Simulation summary

DFT (PBE) gives GaSb (under biaxial strain of -4.5% in the (111) plane) a min. optical phonon freq. at Γ (imag. as negative) of 221.3 1/cm.
DFT (PBEsol) gives Cu2AuIn2 in P3m1 (under biaxial strain of +2% in the (10-10) plane) a c of 5.386 Å, a theoretical density of 10.30 g/cm³, a nearest-neighbor distance averaged over all atoms of 2.615 Å, a shortest In nearest-neighbour distance of 2.524 Å, a longest center-to-vertex distance in the In coordination polyhedron of 3.010 Å and a relative change in the (10-10) interplanar spacing of -1.983 %.
DFT (PBE) predicts that RuNiSi4 in R-3m has a theoretical density of 5.265 g/cm³, a nearest-neighbor distance averaged over all atoms of 2.375 Å, a cell parameter a of 3.902 Å, a c of 19.52 Å and a mean Ni-site bond distance (CN = 8) of 2.378 Å.
rev-vdW-DF2 predicts that MoVS2Se2 in P-6m2 has an electronic density of states near the Fermi level (within about 0.2 eV) of 0.274 states/eV per atom, a near-EF spin polarization of -5.37 % and a highest spin magnetic moment among all atomic sites of 0.762 Bohr magnetons.
DFT-LDA gives CaCdF4 in R-3m a V/N of 12.4 A^3/atom.
DFT (PBEsol) predicts that Zn3In2O6 in R3m has a cell parameter a of 3.413 Å, a c of 41.74 Å, a theoretical density of 6.172 g/cm³ and a nearest-neighbor distance averaged over all atoms of 2.001 Å.
hybrid DFT (HSE06) gives a two-dimensional (2D) nanosheet of GeSb2Se4 (remark: doubtful: the step to a band edge, which was taken from another method's bands, may not hold here) an ionization potential (IP) of 5.75 eV.
In the lab, MnTe (NiAs type, P63/mmc) at ambient pressure shows an ordered moment of 5 μB (for Mn). revPBE predicts that MnTe in P63/mmc (pressurized to 6 GPa) has a Fermi-surface average of vF of 2.714 10⁵ m/s and a highest spin magnetic moment among all atomic sites of 3.055 Bohr magnetons.
DFT-LDA predicts that In2BrI in Cm has an electron effective mass m* of 0.16 m_0.
r2SCAN+rVV10 predicts that Be4I5Br3 in P1 (pressurized to 0.5 GPa) has a theoretical minimum vertical band gap of 4.685 eV.
DFT-LDA predicts that Rh4Ti3Al in Im-3m has a theoretical band gap of 0.00 eV.
PET-OMat-S (machine-learned potential) gives In2Ga2Se3Te in Fmm2 a min. optical phonon freq. at Γ (imag. as negative) of -35.30 1/cm.
Experimentally, unstrained WMoS4 (alloy, P63/mmc) has a band gap of 1.4 eV (photoluminescence at ambient conditions). HSE06@PBE predicts that WMoS4 in Pm (+2.25% (001) biaxial strain, out-of-plane dimension fixed) has a theoretical band gap of 1.15 eV.
DFT (PBE) predicts that Hg2SSe in P3m1 (-3% (0001) biaxial strain, out-of-plane dimension fixed) has a min. optical phonon freq. at Γ (imag. as negative) of 16.25 1/cm.
As measured, TiO2 (phase not stated) has a refractive index of 2.586. As measured, TiO2 (rutile, P42/mnm) has an electronic permittivity of 7. DFT (PBEsol) predicts that TiO2-II in Pbcn has a one-third of the trace of the high-frequency dielectric tensor of 7.440 and a long-wavelength refractive index n∞ averaged over polarisation directions of 2.728.
DFT (PBEsol) predicts that TaZr2MoB8 in Pmmm has an E_form of -0.81 eV atom⁻¹.